DFT results

At the DFT (r2SCAN) level, GaLaBaO4 [P2_12_12_1, no. 19] shows an E_f of -2.99 eV per atom.
At the r²SCAN0 level, K2Hf3O8 [Pmmn, no. 59] shows an E_f of -2.99 eV per atom.
According to DFT (r2SCAN), NbTiB2 [Amm2, no. 38] has a ρ of 6.13 g/cm³, a decomposition energy (negative if stable) of -1 meV per atom, a cohesive energy per atom of 6.75 eV per atom and an electronic DOS g(EF) of 0.40 per eV per atom.
According to r²SCAN+rVV10, Bi2Ag4O5 [Pnna, no. 52] has an average volume per atom of 16.0 Å3/atom. Measurements on Bi2Ag4O5 (Pnna) find a volume of 16.22 Å³/atom (diffraction).
According to r²SCAN+U, HfNiNa2O4 [C2/c, no. 15] has a ρ of 6.37 g/cm³ and a decomposition energy (negative if stable) of 23 meV per atom.
At the DFT (PBEsol) level, the germanium ditelluride (11-22) surface [P-3m1, no. 164] shows a surface energy σ of 0.35 J m-2.
At the DFT (r2SCAN) level, PtPdNd2O5 [P4_1, no. 76] shows a ρ of 9.12 g/cm³ and a decomposition energy (negative if stable) of -10 meV per atom.
According to DFT (r2SCAN), the Pb2NaIO6 (110) surface [Pa-3, no. 205] has a surface energy σ of 0.59 J m-2.
At the r²SCAN+rVV10 level, W3O13P2 [P-62m, no. 189] shows a current spin polarisation (positive for majority spin) of 0.00 %, a vF (rms) of 6.19 10⁵ m/s, a smallest unscreened plasma frequency for any polarisation direction of 0.33 eV, an electron mean free path–resistivity product λρ_0 of 42.1 10⁻¹⁶ Ω m², a resistivity times electron mean free path along the axis where the product is smallest of 14.5 10⁻¹⁶ Ω m² and a resistivity–mean free path product along the least favorable axis of 864.1 10⁻¹⁶ Ω m².
According to linear response in r²SCAN, Sc3O2S2 [R-3m, no. 166] (spin-orbit: if heavy) has an electron-phonon mass enhancement parameter λ of 0.99.
At the r²SCAN+rVV10 level, Al2CuNaTe4 [C2/m, no. 12] shows an E_f of -0.53 eV per atom.
At the Meep, on r²SCAN+U with the gap of HSE06 level, CuSmO3 [Pnma, no. 62] shows a wire-grid polarizer extinction ratio at 365 nm of 15.6 dB and a 365 nm transmittance as a wire-grid polarizer of 69 %.